Simulation summary

RhCrS3 [#148] by r²SCAN+rVV10 => largest atom-resolved magnetic moment 2.63 Bohr magnetons, saturation magnetisation μ_0M_s 0.00 T, min(E_non-FM) − E_FM -31.1 meV per magnetic atom
Lu2CaSrO5 [#63] by r2SCAN meta-GGA => average volume per atom 14.1 Å3/atom
MoZnS4 [#82] by AFQMC on cohesion (against r²SCAN) => AFQMC correction to the cohesive energy 0.06 eV/atom
IrKO4 [#141] by r2SCAN meta-GGA => largest atom-resolved magnetic moment 0.55 Bohr magnetons, saturation magnetisation μ_0M_s 0.00 T, min(E_non-FM) − E_FM -19 meV per magnetic atom
MoTe [#12] by r2SCAN meta-GGA => ΔH_f -0.28 eV/atom
SnMnZn2Cu2O6 [#6] by r²SCAN+U => mass per unit volume 5.81 g/cc, formation energy with respect to competing phases 58 meV per atom
Ag2Pd5Si3 [#2] by r2SCAN meta-GGA => average volume per atom 14.9 Å3/atom
Ca2ZrO3 [Pm] by r2SCAN meta-GGA => ΔH_f -3.07 eV/atom
Hg2OS [#1] by r²SCAN+rVV10 => average volume per atom 20.5 Å3/atom
GaSi [#2] by r2SCAN meta-GGA => mass per unit volume 4.10 g/cc, formation energy with respect to competing phases 23 meV per atom, cohesive energy 3.73 eV/atom, total DOS at the Fermi energy 0.09 per eV per atom
SnGa2Fe [#56] by r2SCAN meta-GGA => ΔH_f 0.01 eV/atom
Fe2Nd2O3Se2 [#139] by r2SCAN meta-GGA => bulk elastic modulus 90 GPa
ScCoNiF7 [#12] by r²SCAN+U => total magnetic moment per atom 0.00 μ_B/atom
Al6Ge [#63] by r2SCAN meta-GGA => total magnetic moment per atom 0.00 μ_B/atom
Rh4SbTe3 [Cmcm] by r2SCAN meta-GGA => total magnetic moment per atom 0.00 μ_B/atom
Al9Mn2 [#38] by r2SCAN meta-GGA => bulk elastic modulus 92 GPa
AgNiCa2 [#51] by r2SCAN meta-GGA => mass per unit volume 4.19 g/cc, formation energy with respect to competing phases 53 meV per atom, cohesive energy 3.08 eV/atom, total DOS at the Fermi energy 0.64 per eV per atom
diantimony tritelluride (Sb2Te3) [#62] by optB88-vdW => average volume per atom 34.5 Å3/atom [experiment: Sb2Te3 (R-3m): volume = 31.97 Å³/atom (302 K, diffraction)]
Co2MnO6H [#8] by r2SCAN meta-GGA => ΔH_f -1.42 eV/atom
Pd2HfTaSe6 [C2/m] by r²SCAN+rVV10 => ΔH_f -0.86 eV/atom
SnGe5Si [R-3m] by r2SCAN meta-GGA => mass per unit volume 5.30 g/cc, formation energy with respect to competing phases 131 meV per atom, cohesive energy 3.77 eV/atom, total DOS at the Fermi energy 0.21 per eV per atom
V2Sc5MgLiN8 [#156] by DFT (PBEsol) => average volume per atom 10.2 Å3/atom
Sn2SrAs2 [#166] by DFT (PBEsol) => average volume per atom 27.1 Å3/atom [experiment: volume = 27.27 Å³/atom (diffraction)]
CuAgO2 [#5] by r²SCAN+U => mass per unit volume 6.75 g/cc